First-principles data

- cubic perovskite lanthanum aluminate, -1.5% uniaxial strain along [111]: PET-OMAD-S (machine-learned potential) (remark: without LO-TO splitting) highest-frequency Γ mode without LO–TO splitting 666 cm⁻¹
- CaCNBi (R3m, rhombohedral): GGA-PBEsol (remark: without LO-TO splitting) highest-frequency Γ mode without LO–TO splitting 1684 cm⁻¹
- hexagonal indium nitride, +1% biaxial strain in the (11-20) plane, other dimensions held: GGA-PBEsol (remark: without LO-TO splitting) highest-frequency Γ mode without LO–TO splitting 546 cm⁻¹; vs lab value: InN (F-43m): highest zone-centre phonon = 457 cm⁻¹ (film, Raman scattering)
- MgAlSe2I (P2/m): GGA-PBEsol (remark: without LO-TO splitting) highest-frequency Γ mode without LO–TO splitting 374 cm⁻¹
- Sn2CSi (P-4m2, tetragonal): r²SCAN (remark: without LO-TO splitting) highest-frequency Γ mode without LO–TO splitting 495 cm⁻¹
- LaScAl2O6 (R32): SevenNet-l3i5 (machine-learned potential) (remark: without LO-TO splitting) highest-frequency Γ mode without LO–TO splitting 729 cm⁻¹
- SnGeSSe (R3m, rhombohedral): MACE-MPA-0 (machine-learned potential) (remark: without LO-TO splitting) highest-frequency Γ mode without LO–TO splitting 217 cm⁻¹
- HfZr3O8 (Cm): MACE-MPA-0+D3(BJ) (machine-learned potential) (remark: without LO-TO splitting) highest-frequency Γ mode without LO–TO splitting 790 cm⁻¹
- niobium disulfide, two-dimensional (2D) nanosheet: GGA-PBE (remark: without LO-TO splitting) highest-frequency Γ mode without LO–TO splitting 376 cm⁻¹
- LiSbZr2O6 (P4/mmm, tetragonal): MACE-MPA-0 (machine-learned potential) (remark: without LO-TO splitting) highest-frequency Γ mode without LO–TO splitting 774 cm⁻¹
- B2 nickel monoaluminide: GGA-PBEsol (remark: without LO-TO splitting) highest-frequency Γ mode without LO–TO splitting 303 cm⁻¹
- Hf3Pd2Si3 (Cmcm, orthorhombic): SevenNet-0 (machine-learned potential) (remark: without LO-TO splitting) highest-frequency Γ mode without LO–TO splitting 438 cm⁻¹
- Ba2ScTaO6 (Fm-3m, cubic), on the lattice of Ba2YTaO6: GGA-PBEsol (remark: without LO-TO splitting) highest-frequency Γ mode without LO–TO splitting 730 cm⁻¹
- RbLi2Sb (Fm-3m, cubic): r²SCAN (remark: doubtful; without LO-TO splitting) highest-frequency Γ mode without LO–TO splitting 224 cm⁻¹
- Co2RuSi (Fm-3m, cubic): GGA-PBE (remark: without LO-TO splitting) highest-frequency Γ mode without LO–TO splitting 261 cm⁻¹
- AuCu2 (P-3m1): LDA (remark: without LO-TO splitting) highest-frequency Γ mode without LO–TO splitting 247 cm⁻¹
- Pb2OS (P-4m2, tetragonal): LDA (remark: without LO-TO splitting) highest-frequency Γ mode without LO–TO splitting 248 cm⁻¹
- hafnium germanate (P2/c, monoclinic): MACE-MPA-0 (machine-learned potential) (remark: without LO-TO splitting) highest-frequency Γ mode without LO–TO splitting 741 cm⁻¹
- gallium phosphide (R-3m, rhombohedral), +3.6% biaxial strain in the (0001) plane, other dimensions held: GGA-PBEsol (remark: without LO-TO splitting) highest-frequency Γ mode without LO–TO splitting 438 cm⁻¹; vs lab value: unstrained GaP (zincblende, F-43m): highest zone-centre phonon = 365 cm⁻¹ (quoted experimental phonon frequency)
- Tl3SbTe3 (R3m, rhombohedral): MACE-MPA-0 (machine-learned potential) (remark: doubtful: it relaxed to a cell whose proportions differ from the given one's by over 8%; without LO-TO splitting) highest-frequency Γ mode without LO–TO splitting 149 cm⁻¹
- PbOsPAs (P3m1, trigonal): GGA-PBE (remark: without LO-TO splitting) highest-frequency Γ mode without LO–TO splitting 432 cm⁻¹
- HfTiCN (P4/mmm), on the lattice of HfZrCN: GGA-PBEsol (remark: without LO-TO splitting) highest-frequency Γ mode without LO–TO splitting 564 cm⁻¹
- Al2InGaO6 (P-6m2, hexagonal): MACE-MPA-0 (machine-learned potential) (remark: without LO-TO splitting) highest-frequency Γ mode without LO–TO splitting 829 cm⁻¹
- GeSi2O6 (C2, monoclinic), -2% uniaxial strain along [001]: GGA-PBE (remark: without LO-TO splitting) highest-frequency Γ mode without LO–TO splitting 1081 cm⁻¹
- ScVH2 (Pmmm): PET-MAD-S 1.6 (machine-learned potential) (remark: without LO-TO splitting) highest-frequency Γ mode without LO–TO splitting 1482 cm⁻¹
- B2 MgAu (Pm-3m, cubic), +3% biaxial strain in the (111) plane: PET-OMat-S (machine-learned potential) (remark: without LO-TO splitting) highest-frequency Γ mode without LO–TO splitting 202 cm⁻¹
- AgCuF2 (P4/mmm): SevenNet-l3i5 (machine-learned potential) (remark: without LO-TO splitting) highest-frequency Γ mode without LO–TO splitting 260 cm⁻¹
- LuScO2Br2 (P4mm), -2.4% biaxial strain in the (001) plane: PBE+D3(BJ) (remark: without LO-TO splitting) highest-frequency Γ mode without LO–TO splitting 621 cm⁻¹
- SiGe (Cm, monoclinic), -1.6% biaxial strain in the (010) plane: MACE-MPA-0 (machine-learned potential) (remark: without LO-TO splitting) highest-frequency Γ mode without LO–TO splitting 417 cm⁻¹; vs lab value: Si0.5Ge0.5 (diamond-type random alloy, Fd-3m): highest zone-centre phonon = 490 cm⁻¹ (film, 300 K, Raman scattering)
- strontium titanate (P4mm, tetragonal): GGA-PBE (remark: without LO-TO splitting) highest-frequency Γ mode without LO–TO splitting 544 cm⁻¹; vs lab value: SrTiO3 (cubic perovskite, Pm-3m): highest zone-centre phonon = 544 cm⁻¹ (single crystal, 300 K, infrared ellipsometry)
- aluminum nitride, two-dimensional (2D) nanosheet: GGA-PBE (remark: without LO-TO splitting) highest-frequency Γ mode without LO–TO splitting 854 cm⁻¹
- CuAu-ordered InGaP2, +1.5% uniaxial strain along [110], other dimensions held: PET-OMat-S (machine-learned potential) (remark: without LO-TO splitting) highest-frequency Γ mode without LO–TO splitting 318 cm⁻¹; vs lab value: unstrained InGaP2 (alloy, F-43m): highest zone-centre phonon = 372 cm⁻¹ (infrared transmission)